Computed values

With PET-OMAD-S (machine-learned potential), we obtain for W2TeMoO12 (space group #47) a volume of 14.0 Å³ per atom.
Calculations on WTa3O8 (space group #47) with DFT-PBE yield a volume of 11.9 Å³ per atom.
Calculations on SrSnNb2O6 (space group P4/mmm) with DFT (LDA) yield a volume of 12.7 Å³ per atom.
Calculations on gallium arsenide (+1% uniaxial strain along [111]) with DFT-r2SCAN yield a volume of 23.0 Å³ per atom. In the lab, unstrained GaAs (F-43m) shows a volume of 22.59 Å³/atom (diffraction).
With DFT-PBE, we obtain for wurtzite AlSb (space group P63mc) a volume of 30.1 Å³ per atom. Experimentally, AlSb (F-43m) has a volume of 28.86 Å³/atom (diffraction).
Calculations on silver tellurite (space group #12) with DFT-PBEsol yield a volume of 18.3 Å³ per atom. As measured, Ag2TeO3 (P21/c) has a volume of 15.13 Å³/atom (diffraction).
With EAM (force field), we obtain for AgPt3Au2 (space group #5) (-0.8% biaxial strain in the (001) plane) a volume of 15.5 Å³ per atom.
With rVV10, we obtain for VFeP2S6 (space group #5) (at 4 GPa) a volume of 17.9 Å³ per atom.
With DFT (LDA), we obtain for fluorite-type PtAl2 (space group Fm-3m) a volume of 16.9 Å³ per atom. Experimentally, PtAl2 (Fm-3m) has a volume of 17.20 Å³/atom (diffraction).
With DFT (LDA), we obtain for HfTa2ZrSi4 (space group Pmm2) a volume of 16.3 Å³ per atom.
With vdW-DF-C09, we obtain for magnesium silicon nitride (space group #156) a volume of 11.1 Å³ per atom.
Calculations on Pb5S4Te (space group #87) with DFT-PBEsol yield a volume of 27.2 Å³ per atom.